Computed values

## strontium chromate (SrCrO4) (space group I4_1/a), (001) surface plane, 6.1 Å thick film
MS1 results
ionization energy: 7.17 eV

## (11-20) ZnCd4SSe4 surface (space group R3m), 6.3 Å thick film
LDA results
ionization energy: 5.81 eV

## (010) AgLaSrSTe2 surface (space group Cmcm), 14.4 Å thick film
r2SCAN+D3(BJ)-ATM results
ionization energy: 3.92 eV

## (100) GaIn2As2Sb surface (space group I-4m2), 4.3 Å thick film
vdW-DF2 results
ionization energy: 4.91 eV

## PbGe2Br6, neutral vacant bromine site (next to 2 Ge and 1 Pb) in a sheet, 27 atoms per supercell
HSE06 results
ionization energy: 5.08 eV

## ZnInNO (space group Pca21), (100) surface, 14.7 Å film
PBEsol results
ionization energy: 5.50 eV

## (11-20) Zn2MgP2 surface (space group P-3m1), 5.9 Å thick film
PBEsol results
ionization energy: 4.92 eV

## (10-10) CrLiCs2Br6 surface (space group P-3m1), 12.9 Å thick film
HSE06 results
ionization energy: 6.29 eV

## (10-11) Ag2CaLi2P2 surface (space group R-3m), 7.3 Å thick film
PBEsol results
ionization energy: 3.45 eV

## (010) Ba2CN2Br2 surface (space group C2/m), 4.6 Å thick film
HSE06 results
ionization energy: 5.73 eV

## (10-11) ThNa2As2 surface (space group P-3m1), 17.2 Å thick film
HISS results
ionization energy: 4.84 eV

## (010) SnPb4Se2Te3 surface (space group C2/m), 8.9 Å thick film
HSE06 results
ionization energy: 4.95 eV

## PtLaAs, (110) surface slab, with a thickness of about 7 Å, orientation given in the ordered crystal's own axes
r²SCAN results
ionization energy: 3.62 eV

## (100) Al4InPSb4 surface (space group I-4), 19.2 Å thick film
WC results
ionization energy: 4.89 eV

## (100) Ag2MgGeO4 surface (space group I-4), 12.5 Å thick film
HSE06 results
ionization energy: 6.94 eV

## (010) Al2In3P4As surface (space group Imm2), 8.1 Å thick film
PBEsol results
ionization energy: 5.21 eV

## AsSeCl, neutral vacant chlorine site in a sheet, 36 atoms per supercell
HSEsol results
remark: doubtful
ionization energy: 4.88 eV

## (100) α-vanadium pentoxide surface, 3.5 Å thick film
HSE06 results
ionization energy: 9.15 eV

## 4H-lead iodide (space group P6_3mc), ultrathin sheet, 3 layers thick
PBEsol+D3 results
ionization energy: 6.05 eV

## RbKSb2S4 (space group C2), (100) surface, 11.4 Å film
r²SCAN results
ionization energy: 4.97 eV

## (11-20) RhSrF6 surface (space group R-3m), 7.2 Å thick film
HSE06 results
ionization energy: 9.24 eV

## potassium aurate (KAuO2) (space group Cmcm), (100) surface plane, 6.5 Å thick film
WC results
ionization energy: 3.67 eV

## CdPbBr2I2 (space group C2/m), ultrathin sheet, 3 layers thick
N12 results
ionization energy: 6.19 eV

## K2AgCoH6 (space group P-3m1), (11-20) surface, 11.2 Å film
HLE17 results
ionization energy: 4.94 eV

## strontium titanate (SrTiO3) (space group R-3), (10-11) surface plane, 13.3 Å thick film
r²SCAN results
ionization energy: 4.95 eV
measured: SrTiO3 (cubic perovskite, Pm-3m): ionisation energy = 7.5 eV ((001) face, photoelectron spectroscopy)

## CdC4N2H4Cl2 (space group C2/m), (100) surface, 11.5 Å film
r²SCAN results
ionization energy: 6.75 eV

## Bi2Se2Te (space group R3m), ultrathin sheet, 2 layers thick
LDA results
remark: doubtful
ionization energy: 5.20 eV

## strontium sulfide (SrS), (001) surface slab, t ≈ 15 Å, outermost Sr atoms replaced with Zn
BLYP results
ionization energy: 6.28 eV

## RbNiInCl6 (space group P312), (11-20) surface, 9.5 Å film
r²SCAN results
ionization energy: 6.93 eV

## (010) PtBa6S5 surface (space group C2/m), 20.1 Å thick film
rev-vdW-DF2 results
ionization energy: 4.00 eV

## (010) Bi2S2Se surface (space group Immm), 13.8 Å thick film
PBEsol results
ionization energy: 5.27 eV

## (001) CdTl2GeSe4 surface (space group I-42m), 6.7 Å thick film
sX-LDA results
ionization energy: 5.81 eV